DFT results

triclinic C₁₀H₁₂N₂ (space group P1̄) was studied in r2SCAN+D3(BJ), where its cell parameter along the c axis equals 9.891 Å, its ρ_calc equals 1.298 g/cm3 and its average nearest-neighbor distance equals 1.128 Å. Experiment gives it a = 5.55, b = 7.926, c = 9.992 Å (100 K, X-ray diffraction, on the paper's own axes). rhombohedral Rb₂K₂CdBi₂ (space group R3̄m) (+1% biaxial strain in the (10-10) plane) was studied in r²SCAN, where its cell parameter along the c axis equals 30.41 Å, its ρ_calc equals 3.689 g/cm3, its average nearest-neighbor distance equals 3.297 Å, its shortest Cd nearest-neighbour distance equals 2.751 Å, its first-shell Cd bond distance (max.) equals 2.751 Å and its (101̄0) out-of-plane strain equals -0.539 %. Within r2SCAN+D3(BJ), trigonal Ge₃S₄Te₂ (space group P3m1) (+1% biaxial strain in the (0001) plane) (remark: doubtful) is found to have a cell parameter along the c axis of 19.18 Å and a (0001) out-of-plane strain of -0.798 %. Within HSE06, rhombohedral Pb₃Cd₂Se₅ (space group R3̄m) (-1% uniaxial strain along [11-20]) is found to have a cell parameter along the c axis of 51.98 Å, a ρ_calc of 7.771 g/cm3, an average nearest-neighbor distance of 2.957 Å, a shortest Se nearest-neighbour distance of 2.862 Å, a first-shell Se bond distance (max.) of 3.059 Å and an average lateral strain of 0.328 %. Within HSE06+D3, rhombohedral gallium(II) sulfide (GaS) (space group R3̄m) (-1% biaxial strain in the (10-10) plane) is found to have a cell parameter along the c axis of 23.48 Å, a ρ_calc of 3.900 g/cm3, an average nearest-neighbor distance of 2.322 Å, a shortest Ga nearest-neighbour distance of 2.322 Å, a first-shell Ga bond distance (max.) of 2.446 Å and a (101̄0) out-of-plane strain of 0.152 %. When unstrained GaS (3-layer polytype, R-3m) is measured, a = 3.605, c = 23.45 Å (powder X-ray diffraction). When unstrained GaS (hexagonal, P63/mmc) is measured, the density is 3.75 g/cm³. Within r²SCAN, K2PtF6 (space group P-3m1) (remark: doubtful) is found to have a cell parameter along the c axis of 4.552 Å. In experiments on it, a = 5.778, c = 4.635 Å (298 K, powder X-ray diffraction). Within GGA-PBEsol, tetragonal NiCoGe (space group I4mm) (remark: doubtful) is found to have a cell parameter along the c axis of 8.402 Å. CsHF2 (space group P63/mmc) was studied in HSE06 (remark: doubtful: two programs disagree under PBEsol), where its cell parameter along the c axis equals 10.20 Å. Within GGA-PBEsol, hexagonal YAuO₂ (space group P6₃/mmc) (-1.5% uniaxial strain along [11-20]) is found to have a cell parameter along the c axis of 12.01 Å, a ρ_calc of 8.225 g/cm3, an average nearest-neighbor distance of 2.069 Å, a shortest Y nearest-neighbour distance of 2.255 Å, a first-shell Y bond distance (max.) of 2.268 Å and an average lateral strain of 0.377 %. Within r²SCAN, rhombohedral Ca₆MoWO₁₂ (space group R3̄) (+2% uniaxial strain along [11-20]) is found to have a cell parameter along the c axis of 10.91 Å, a ρ_calc of 4.205 g/cm3, an average nearest-neighbor distance of 2.046 Å, a shortest W nearest-neighbour distance of 1.932 Å, a first-shell W bond distance (max.) of 1.939 Å and an average lateral strain of -0.617 %. Within GGA-PBEsol, tetragonal RbLiSe (space group P4/nmm) (-1.2% uniaxial strain along [100]) is found to have a cell parameter along the c axis of 7.472 Å, a ρ_calc of 3.700 g/cm3, an average nearest-neighbor distance of 2.885 Å, a shortest Rb nearest-neighbour distance of 3.396 Å, a first-shell Rb bond distance (max.) of 4.005 Å and an average lateral strain of 0.306 %. Within r²SCAN, tetragonal Sc₂CoAl₄Ge₂ (space group I4/mmm) (-2.4% biaxial strain in the (100) plane) is found to have a cell parameter along the c axis of 18.32 Å, a ρ_calc of 4.583 g/cm3, an average nearest-neighbor distance of 2.500 Å, a shortest Ge nearest-neighbour distance of 2.680 Å, a first-shell Ge bond distance (max.) of 2.834 Å and a (100) out-of-plane strain of 1.143 %. Ba3In2O6 (space group I4/mmm) (-0.75% uniaxial strain along [100]) was studied in r²SCAN, where its cell parameter along the c axis equals 21.68 Å, its ρ_calc equals 6.401 g/cm3, its average nearest-neighbor distance equals 2.254 Å, its shortest Ba nearest-neighbour distance equals 2.562 Å, its first-shell Ba bond distance (max.) equals 2.785 Å and its average lateral strain equals 0.308 %. In experiments on unstrained Ba3In2O6 (I4/mmm), a = 4.187, c = 21.704 Å (diffraction). tetragonal TaAu₅ (space group P4/mmm) (-1.5% uniaxial strain along [100]) was studied in r²SCAN, where its cell parameter along the c axis equals 12.24 Å, its ρ_calc equals 18.47 g/cm3, its average nearest-neighbor distance equals 2.880 Å, its shortest Au nearest-neighbour distance equals 2.856 Å, its first-shell Au bond distance (max.) equals 2.949 Å and its average lateral strain equals 0.617 %. Within r²SCAN, tetragonal BaGaGeF (space group P4/nmm) (remark: doubtful) is found to have a cell parameter along the c axis of 9.758 Å. Within HSE06, tetragonal strontium tungstate (-1.2% biaxial strain in the (110) plane) is found to have a cell parameter along the c axis of 11.86 Å, a ρ_calc of 6.327 g/cm3, an average nearest-neighbor distance of 1.915 Å, a shortest Sr nearest-neighbour distance of 2.567 Å, a first-shell Sr bond distance (max.) of 2.655 Å and a (110) out-of-plane strain of 0.980 %. Measurements on unstrained SrWO4 (scheelite, I41/a) find a = 5.417, c = 11.951 Å. Measurements on unstrained SrWO4 (tetragonal, I41/a) find a density of 6.372 g/cm³ (X-ray).